DFT results

formula  symmetry  theory  mean atomic volume [Å^3/atom]  experimental value
WSi2N4  P63/mmc, No. 194  r²SCAN+rVV10  10.2  -
Li2CaSiO4  I-42m, No. 121  r²SCAN  10.2  volume 10.33 Å³/atom (diffraction)
D019 WCo3  -  r²SCAN  11.5  volume 11.69 Å³/atom (diffraction)
InNbMoO7  Pca21  r²SCAN+rVV10  12.2  -
CsBaTa3Ru8In2Sn5  Pmm2, No. 25  r²SCAN+rVV10  22.8  -
La3Sb5O12  I-43m, No. 217  r²SCAN  17.5  -
WPt3  Cm  r²SCAN  15.2  -
LiGeSe2  P21/c  r²SCAN+D4  24.7  LiGeSe2 (P-1): volume 23.17 Å³/atom (296 K, diffraction)
Nb7C6  C2/m, No. 12  r²SCAN  12.1  -
Li7GaNb2O10  P-1  r²SCAN  9.1  -
Hf2Ru  P-3m1, No. 164  GGA-PBEsol  17.8  -
Ac2S3  Pnma  r²SCAN  28.1  -
Nd2Ir2O7  R-3, No. 148  r²SCAN  12.4  -
Hf4Sn2N3  P-3m1  r²SCAN  15.3  -
K2Ca3Pt9P7  P-6  r²SCAN+rVV10  17.1  -
Ti2HSe  P4/nmm, No. 129  r²SCAN+rVV10  14.0  -
MgZr8Al2Pb3SnN4  Pm, No. 6  r²SCAN  19.1  -
TaWSe4  P-3m1, No. 164  r²SCAN+D4  21.6  -
Sr4ThO2(O2)4  I4/m  r²SCAN  14.1  -
LuMgCu  P-62m, No. 189  r²SCAN  20.1  -
In17CmAs6Se36  P1, No. 1  r²SCAN+rVV10  27.5  -
RbThS2  R-3m  r²SCAN  28.7  -
Cu17In9Ga9RhO36  P3m1, No. 156  r²SCANh  12.2  -
TiCu2P2  P-3m1, No. 164  r²SCAN  14.2  -
MgScReN4  Imma, No. 74  r²SCAN  11.7  -
Hf2Si3Te  Cmcm  r²SCAN+rVV10  19.1  -
ZnFe2(SeO4)4  P-1  r²SCAN+U  16.6  -
LaMnBi2  P4/nmm, No. 129  r²SCAN  28.8  -
Ag15InGaP15N32  I-4, No. 82  r²SCANh  11.1  -
Y7Rh2Te2  Imm2, No. 44  r²SCAN  27.1  -
ordered MgTe0.25Se0.75  R-3m, No. 166  r²SCAN  21.9  -
Co48Si23C  Pm, No. 6  r²SCAN  10.4  -